Computed values

Compound, Space group, System, Functional, Remark, Result, experimental value
Mo2RhCu, P4mm, -, r2SCAN, -, theoretical density 10.43 g cm⁻³; nearest-neighbor distance averaged over all atoms 2.619 Å; lattice constant a 3.183 Å; unit-cell parameter c 5.633 Å; average distance from the Rh site to its 14 nearest neighbors 2.833 Å, -
hcp Ag, -, -, r2SCAN, -, theoretical density 10.35 g cm⁻³; lattice constant a 2.890 Å; unit-cell parameter c 4.786 Å; average distance from the Ag site to its 12 nearest neighbors 2.904 Å, "a = 2.93, c = 4.79 Å (diffraction); Ag (phase not stated): density 10.5 g/cm³ (293 K, cubic)"
NiAl, R-3m, -, PBEsol, -, theoretical density 6.064 g cm⁻³; nearest-neighbor distance averaged over all atoms 2.479 Å; mean bond length at the Ni site for 8-fold coordination 2.479 Å, "NiAl (CsCl type (B2), Pm-3m): density 5.91 g/cm³ (theoretical density)"
rock-salt TiC, -, "(001) biaxial strain, ε = -0.8%", PBEsol, -, theoretical density 5.088 g cm⁻³; nearest-neighbor distance averaged over all atoms 2.129 Å; smallest first-neighbour distance of carbon 2.129 Å; largest C–ligand distance in the first coordination shell 2.155 Å; (001) out-of-plane strain 0.385 %, "unstrained TiC (fcc, Fm-3m): density 4.93 g/cm³"
Al2NP, Pmc21, -, PBEsol, -, theoretical density 2.790 g cm⁻³; nearest-neighbor distance averaged over all atoms 2.025 Å; lattice constant a 3.474 Å; unit cell dimension b 6.039 Å; unit-cell parameter c 5.615 Å; average distance from the Al site to its 2 nearest neighbors 1.944 Å, -
Ir2RhAg, P3m1, -, PBEsol, -, theoretical density 17.04 g cm⁻³; nearest-neighbor distance averaged over all atoms 2.676 Å; lattice constant a 2.720 Å; unit-cell parameter c 9.049 Å; average distance from the Ir site to its 12 nearest neighbors 2.717 Å, -
CrB-type CaSi, -, -, PBEsol, -, theoretical density 2.459 g cm⁻³; nearest-neighbor distance averaged over all atoms 2.739 Å; lattice constant a 4.469 Å; unit cell dimension b 10.66 Å; unit-cell parameter c 3.864 Å; average distance from the Ca site to its 15 nearest neighbors 3.436 Å, "density 2.39 g/cm³, a = 4.59, b = 10.795, c = 3.91 Å (diffraction, on the paper's own axes)"
VPd2, Immm, -, PBEsol, -, theoretical density 10.53 g cm⁻³; nearest-neighbor distance averaged over all atoms 2.663 Å; lattice constant a 2.701 Å; unit cell dimension b 3.758 Å; unit-cell parameter c 8.197 Å; average distance from the Pd site to its 12 nearest neighbors 2.700 Å, "a = 2.75, b = 3.751, c = 8.25 Å (diffraction, on the paper's own axes)"
CaNi2As2, I4/mmm, -, PBEsol, -, theoretical density 6.356 g cm⁻³; nearest-neighbor distance averaged over all atoms 2.493 Å; lattice constant a 4.036 Å; unit-cell parameter c 9.856 Å; average distance from the Ca site to its 16 nearest neighbors 3.159 Å, "a = 4.053, c = 9.9 Å"
AgCl, P63mc, -, PBEsol, -, theoretical density 4.663 g cm⁻³; nearest-neighbor distance averaged over all atoms 2.545 Å; lattice constant a 4.198 Å; unit-cell parameter c 6.687 Å; minimum nearest-neighbour distance for Ag 2.545 Å, "AgCl (cerargyrite, Fm-3m): density 5.5 g/cm³ (specific gravity, rounded)"
ScGa2AlN4, P-4m2, -, PBEsol, -, theoretical density 4.694 g cm⁻³; nearest-neighbor distance averaged over all atoms 1.955 Å; lattice constant a 3.224 Å; unit-cell parameter c 9.101 Å; average distance from the Sc site to its 4 nearest neighbors 2.062 Å, -
Zr3TiC4, Pm-3m, -, PBEsol, -, theoretical density 6.331 g cm⁻³; nearest-neighbor distance averaged over all atoms 2.297 Å; lattice constant a 4.594 Å; mean bond length at the Zr site for 6-fold coordination 2.297 Å; mean bond length at the Ti site for 6-fold coordination 2.297 Å, -
ZrVSi2, P4/mmm, -, PBEsol, -, theoretical density 4.926 g cm⁻³; nearest-neighbor distance averaged over all atoms 2.546 Å; lattice constant a 3.623 Å; unit-cell parameter c 5.092 Å; average distance from the Si site to its 6 nearest neighbors 2.557 Å, -
zinc-blende BeSe, F-43m, "(001) biaxial strain, ε = -2.25%", PBEsol, -, theoretical density 4.466 g cm⁻³; nearest-neighbor distance averaged over all atoms 2.199 Å; smallest first-neighbour distance of selenium 2.199 Å; largest Se–ligand distance in the first coordination shell 2.199 Å; (001) out-of-plane strain 1.816 %, "unstrained BeSe (sphalerite, F-43m): density 4.315 g/cm³"
Hf2TaWN2, P4mm, -, r2SCAN, -, theoretical density 14.43 g cm⁻³; nearest-neighbor distance averaged over all atoms 2.251 Å; lattice constant a 3.007 Å; unit-cell parameter c 9.537 Å; mean distance between the Hf site and its first-shell neighbors 2.439 Å, -
L12-ordered CuAu3, -, -, PBEsol, -, theoretical density 17.36 g cm⁻³; nearest-neighbor distance averaged over all atoms 2.808 Å; lattice constant a 3.971 Å; average distance from the Cu site to its 12 nearest neighbors 2.808 Å, "a = 3.98 Å (cubic, ordered)"
AgAl3, Pm-3m, -, PBEsol, -, theoretical density 4.777 g cm⁻³; nearest-neighbor distance averaged over all atoms 2.852 Å; lattice constant a 4.034 Å; average distance from the Ag site to its 12 nearest neighbors 2.852 Å, -
padmaite (PdBiSe), -, -, PBEsol, -, theoretical density 9.876 g cm⁻³; nearest-neighbor distance averaged over all atoms 2.641 Å; lattice constant a 6.425 Å; average distance from the Pd site to its 6 nearest neighbors 2.666 Å, "density 9.86 g/cm³ (padmaite, calculated from X-ray cell), a = 6.432 Å"
Ca6As2PI3, C2/m, -, PBEsol, -, theoretical density 3.765 g cm⁻³; nearest-neighbor distance averaged over all atoms 2.966 Å; lattice constant a 7.457 Å; unit cell dimension b 12.92 Å; unit-cell parameter c 7.754 Å; β (conventional cell) 108.7 degrees, -
HfVNbN3, I4mm, -, r2SCAN, not the ground state; doubtful, theoretical density 9.564 g cm⁻³; nearest-neighbor distance averaged over all atoms 2.109 Å; lattice constant a 3.080 Å; unit-cell parameter c 13.33 Å; average distance from the V site to its 6 nearest neighbors 2.206 Å, -
TaWTi2, F-43m, -, PBEsol, -, theoretical density 11.69 g cm⁻³; nearest-neighbor distance averaged over all atoms 2.769 Å; lattice constant a 6.396 Å; average distance from the Ti site to its 8 nearest neighbors 2.769 Å, -
TiAgCuW, P4mm, -, PBEsol, -, theoretical density 11.23 g cm⁻³; nearest-neighbor distance averaged over all atoms 2.685 Å; lattice constant a 2.700 Å; unit-cell parameter c 8.176 Å; average distance from the W site to its 12 nearest neighbors 2.750 Å, -
TiMo2, P-3m1, -, PBEsol, -, theoretical density 8.659 g cm⁻³; nearest-neighbor distance averaged over all atoms 2.678 Å; lattice constant a 4.381 Å; unit-cell parameter c 2.767 Å; average distance from the Mo site to its 8 nearest neighbors 2.706 Å, -
Ta2RuCu, P4mm, -, r2SCAN, -, theoretical density 14.26 g cm⁻³; nearest-neighbor distance averaged over all atoms 2.651 Å; lattice constant a 3.208 Å; unit-cell parameter c 5.955 Å; average distance from the Ta site to its 14 nearest neighbors 2.928 Å, -